Computed values

ZnAlAsSe in R3m, (11$\bar{2}$0) surface, slab: large / the study of adsorption in HSE06+D4 (starting from r2SCAN's structures) / HSE06+D4 adsorption energy of oxygen 0.13 eV / HSE06+D4 adsorption energy of sulfur -0.23 eV / oxygen adsorption energy minus sulfur adsorption energy using HSE06 with the D4 dispersion correction 0.356 eV
Ta$_4$NbRe$_3$ in Pmmm / r2SCAN / formation energy from the elements -0.40 eV atom⁻¹
Ti$_2$ZnO in Cmcm / r2SCAN (remark: the magnetic order is undecided) / maximum local magnetic moment 0.38 μB / μ$_{0M}$ 0.00 T / absolute value of the spin polarization at E$_F$ 0.00 % / lowest energy among non-FM spin configurations, referenced to FM -3 meV per magnetic atom
VS$_2$I$_2$ in P$\bar{1}$ / r2SCAN / formation energy from the elements -0.60 eV atom⁻¹
LiBaSb in P6$_3$/mmc, temperature: 300 / r2SCAN / phonon thermal conductivity κ$_{ph}$ in the direction where it is highest, from the Boltzmann equation with r2SCAN at 300 K 3.69 W/(m K) / directionally averaged lattice thermal conductivity κ$_l$ at 300 K for a monoisotopic composition (Peierls–Boltzmann equation, r2SCAN) 3.61 W/(m K) / Γ$_{4ph}$/Γ$_{total}$ of heat-carrying phonons at 300 K (r2SCAN, BTE) 26.1 % / Λ at κ$_{cum}$/κ$_L$ = 0.5 (r2SCAN phonon BTE, 300 K) 24.5 nm / lattice thermal conductivity along the a axis at 300 K from the Boltzmann transport equation with r2SCAN 3.69 W/(m K) / κ$_{ph}$(300 K) parallel to b from the Peierls–Boltzmann equation at the r²SCAN level 3.69 W/(m K)
AgCd$_2$AlTe$_4$ in I$\bar{4}$2m / G0W0 from r2SCAN (with r2SCAN's spin-orbit coupling added) / computed minimum direct band gap (G0W0+SOC) 1.81 eV / computed difference between the direct and fundamental band gaps (G0W0+SOC) 0.00 eV
MnGe$_2$Se$_4$ in Cc / r2SCAN / ρ$_{calc}$ 4.54 g/cc / energy relative to competing phases 76 meV per atom / atomization energy per atom 3.41 eV atom⁻¹
cubic BaZrO$_3$ / r2SCAN+rVV10 / V/N 14.8 Å^3/atom [experiment: volume = 14.73 Å³/atom (diffraction)]
YNbN$_2$ in P6$_3$/mmc / r2SCAN / B$_0$ 246 GPa
Ca$_2$Pt$_2$In in C2/c / r2SCAN+rVV10 / net magnetization 0.00 μB per atom
Pb$_7$In$_{16}$SnO$_{40}$ in Fmm2 / r2SCAN / net magnetization 0.00 μB per atom
Cs$_2$WO$_4$ in Pnma / r2SCAN / V/N 23.5 Å^3/atom
LaMn2Ge2 in I4/mmm, (103) surface / RPBE / DFT-RPBE adsorption energy E$_{ads}$ of H 0.03 eV / DFT-RPBE adsorption energy E$_{ads}$ of N 0.17 eV / ΔE_H* − ΔE_N* (RPBE) -0.144 eV
Ti2WO6 in P-31m / r2SCAN / ρ$_{calc}$ 6.62 g/cc / energy relative to competing phases 102 meV per atom / atomization energy per atom 6.64 eV atom⁻¹ / density of states at the Fermi level 0.27 per eV per atom
Ba$_3$La$_4$O$_9$ in Cc / r2SCAN / shear modulus 37 GPa / modulus of elasticity 98 GPa
Ba$_3$LaIr$_2$O$_9$ in P6$_3$/mmc / PBEsol / V/N 15.1 Å^3/atom